Simulation summary

In2GeSiO7 in Cm, #8, ε_biax = +2.4% in the (001) plane; SevenNet-l3i5 (machine-learned potential); cell volume per atom 13.2 Å³ per atom
TaIrO4 in P2_1/c, #14, at p = 10 GPa; DFT-r2SCAN; cell volume per atom 9.9 Å³ per atom
La2Pd4Ga3Al3 in P6/mmm, #191, ε_biax = -1% in the (10-10) plane; PET-OMat-S (machine-learned potential); cell volume per atom 18.6 Å³ per atom
AgInTe2 in P-4m2, #115, at p = 1.5 GPa; PBE+D3(BJ); cell volume per atom 32.4 Å³ per atom [experimental value: AgInTe2 (I-42d) at ambient pressure: volume 33.02 Å³/atom (diffraction)]
BaSrFeBiO6 in F-43m, #216, at p = 4 GPa; SevenNet-0 (machine-learned potential) (remark: not the ground state); cell volume per atom 13.9 Å³ per atom
2H-CuGaO2, ε_biax = -1.5% in the (0001) plane; WC; cell volume per atom 10.8 Å³ per atom [experimental value: unstrained CuGaO2 (R-3m): volume 11.32 Å³/atom (diffraction)]
SnGeN2 in I-42d; DFT-r2SCAN; cell volume per atom 14.5 Å³ per atom
Mg2GaVP4 in I-4, #82, ε_biax = +1% in the (100) plane; DFT-PBEsol; cell volume per atom 21.9 Å³ per atom
Ba2La2MnO6 in I4/mmm, #139; DFT-PBEsol; cell volume per atom 16.4 Å³ per atom
TiTa2Pd5Ni4 in I4/mmm, #139; DFT-PBE; cell volume per atom 14.0 Å³ per atom
CdSnO2 in P4mm, #99, at p = 3 GPa; r²SCAN+D3(BJ); cell volume per atom 15.6 Å³ per atom
MoRu2Ir2Al4 in P3m1, -1.5% uniaxial strain along [0001]; SCAN; cell volume per atom 16.4 Å³ per atom